DFT results

Within DFT-LDA, ZnSiN2 in R3m, No. 160 (P = 10 GPa) is found to have an effective mass of electrons of 0.45 m0. Within MS2, Al7GaAs4Sb4 in Cm, No. 8 (under biaxial strain of +3% in the (100) plane) is found to have an effective mass of electrons of 0.14 m0. Hf3Si3N8 in R3, No. 146 (uniaxially strained by +0.75% along [0001]) was studied in GGA-PBE, where its effective mass of electrons equals 0.91 m0. zinc blende GaAs in F-43m, No. 216 (+4.5% [110]/[001] shear strain) was studied in r²SCAN, where its effective mass of electrons equals 0.05 m0. Experimentally, unstrained GaAs (zinc blende, F-43m) has an electron mass of 0.067 m_e (literature value). Within GGA-PBE, GeScSbS4 in I-4m2, No. 119 (remark: doubtful: the gap is so narrow that the bands may be inverted) is found to have an effective mass of electrons of 0.67 m0. CsInMo2O8 in P-3m1 was studied in SCAN (remark: doubtful), where its effective mass of electrons equals 3.16 m0. Within GFN1-xTB (tight binding), WMo3S8 in Imm2, No. 44 (remark: doubtful: it relaxed to a cell whose proportions differ from the given one's by over 8%) is found to have an effective mass of electrons of 0.83 m0. AlGa3SbPAs2 in Pm, No. 6 (under biaxial strain of -1.5% in the (001) plane) was studied in GGA-PBEsol, where its effective mass of electrons equals 0.11 m0. Within DFT-LDA, SrGeO3 in R32 is found to have an effective mass of electrons of 0.33 m0. Within GGA-PBE, a sheet of AgBP2S6 (-0.75% biaxial strain in its plane) is found to have an effective mass of electrons of 0.70 m0. Ti2PbSrO6 in Pmm2, No. 25 was studied in WC (remark: doubtful), where its effective mass of electrons equals 0.66 m0. Within GGA-PBE, Ti2ZrPb3O9 in P4mm, No. 99 (uniaxially strained by +1.6% along [001]) is found to have an effective mass of electrons of 1.01 m0.